With r²SCAN+D3(BJ)-ATM, we obtain for In4Se5S (space group Cm, no. 8) a V/N of 25.7 Å^3/atom. With optB86b-vdW, we obtain for GaSnSb (space group P-3m1, no. 164) (+3% uniaxial strain parallel to [1-100]) a V/N of 32.2 Å^3/atom. Calculations on Ti3SeO5 (space group P31m, no. 157) with LDA yield a V/N of 14.1 Å^3/atom. Calculations on CdHgZn2Se4 (space group P3m1, no. 156) (pressurized to 4 GPa) with AM05 yield a V/N of 24.1 Å^3/atom. Calculations on ReB2-type RuB2 (space group P63/mmc, no. 194) (+2% uniaxial strain parallel to [0001]) with r2SCAN yield a V/N of 9.0 Å^3/atom. Experimentally, unstrained RuB2 (Pmmn) has a volume of 8.97 Å³/atom (diffraction). With PBEsol, we obtain for Nb4Au3 (space group P6/mmm, no. 191) a V/N of 17.4 Å^3/atom. Calculations on TeO2 (space group P42/mbc, no. 135) with MACE-MPA-0+D3(BJ) (machine-learned potential) yield a V/N of 16.8 Å^3/atom. When TeO2 (P41212) is measured, the volume is 14.66 Å³/atom (diffraction). Calculations on NaMoTl2F6 (space group Fm-3m, no. 225) (-1% biaxial strain parallel to (111)) with PET-OMat-S (machine-learned potential) yield a V/N of 16.9 Å^3/atom. Measurements on unstrained NaMoTl2F6 (Fm-3m) find a volume of 16.17 Å³/atom (diffraction). Calculations on CaRhSi (space group P4/nmm, no. 129) with BLYP yield a V/N of 20.7 Å^3/atom. With HSE06, we obtain for Ta7Mo (space group Cmmm, no. 65) a V/N of 17.7 Å^3/atom. Calculations on RuSi2 (space group I4/mcm, no. 140) with SevenNet-0 (machine-learned potential) yield a V/N of 14.4 Å^3/atom. Calculations on KSnO3 (space group P4mm, no. 99) with r2SCAN yield a V/N of 16.5 Å^3/atom. With PBEsol, we obtain for ferroelectric LiTaO3 (space group R3c) (-1.6% biaxial strain in the (10-10) plane) a V/N of 10.3 Å^3/atom. As measured, unstrained LiTaO3 (R3c) has a volume of 10.56 Å³/atom (diffraction). Calculations on MgInAlO4 (space group R3m, no. 160) (+2% uniaxial strain parallel to [0001]) with PBEsol yield a V/N of 11.3 Å^3/atom. With MACE-MPA-0+D3(BJ) (machine-learned potential), we obtain for chalcopyrite AgAlS2 (space group I-42d) (at 0.5 GPa) a V/N of 20.7 Å^3/atom. As measured, AgAlS2 (I-42d) at ambient pressure has a volume of 20.80 Å³/atom (diffraction). Calculations on CrGeSTe (space group R-3m, no. 166) with HSE06 (remark: doubtful: it relaxed to a cell whose proportions differ from the given one's by over 8%) yield a V/N of 22.7 Å^3/atom. Calculations on Cd2AlBiO6 (space group R3, no. 146) with r2SCAN yield a V/N of 12.4 Å^3/atom. Calculations on Hg4S2SeTe (space group R3m) with Stillinger-Weber (force field) yield a V/N of 27.7 Å^3/atom. With PET-OMAD-S (machine-learned potential), we obtain for CuSbS (space group Pnma, no. 62) a V/N of 21.7 Å^3/atom. With MACE-MPA-0 (machine-learned potential), we obtain for ZnTa2O6 (space group P42/mnm, no. 136) (-1.5% uniaxial strain parallel to [001]) a V/N of 11.8 Å^3/atom. Experiment gives unstrained ZnTa2O6 (Pbcn) a volume of 11.32 Å³/atom (diffraction). Calculations on Be2Si2P3Sb (space group C2, no. 5) with MACE-MPA-0 (machine-learned potential) yield a V/N of 18.5 Å^3/atom. Calculations on Ir3In2Al (space group P4/mmm, no. 123) with PET-OMAD-S (machine-learned potential) yield a V/N of 15.5 Å^3/atom. With LDA, we obtain for TiTeSe2S2 (space group P-1, no. 2) (+3.6% biaxial strain parallel to (100)) a V/N of 23.3 Å^3/atom. Calculations on Na2Pd3Se4 (space group Fmmm, no. 69) with HSE06 yield a V/N of 23.3 Å^3/atom.